Computed values

Q: What does MACE-MPA-0 (machine-learned potential) give for B20 CoSi (P213) (+3.6% biaxial strain in the (001) plane, other dimensions held)?
A: The energy relative to the unstrained cell is 43.58 meV/atom and the mean in-plane stress, positive in tension is 15.97 GPa.

Task: estimate the PBE0 result for GeSi5N8 (#6).
Answer: calculated band gap 6.38 eV

Q: What does PBE give for Pb2HfZrO6 (#123) (remark: doubtful: the result may have an error that comes from the set-up or the analysis)?
A: The electron effective mass is 0.26 m_e.

Q: What does PET-MAD-S 1.6 (machine-learned potential) give for Zr4Mo2BN (#164)?
A: The lowest optical phonon at the zone centre (negative if imaginary) is -35.27 cm⁻¹.

Task: estimate the optB88-vdW result for hexagonal Rb3Sb.
Answer: volume 48.9 Å³/atom

Task: estimate the SevenNet-l3i5 (machine-learned potential) result for CoPtPdNi (#65) (ε_[001] = +0.5%, uniaxial).
Answer: energy relative to the unstrained cell 0.180 meV/atom and uniaxial stress, positive in tension 0.850 GPa

Task: estimate the PET-OMat-S+D3(BJ) (machine-learned potential) result for wurtzite GaN (P63mc) (+0.5% uniaxial strain along [11-20]).
Answer: volume 11.5 Å³/atom
Experimentally, unstrained GaN (P63mc) has a volume of 11.52 Å³/atom (diffraction).

Q: What does TPSS give for ZrTiO4 (P21)?
A: The calculated band gap is 2.71 eV.
When ZrTiO4 (alloy, Pbcn) is measured, the band gap is 3.65 eV (diffuse reflectance at room temperature).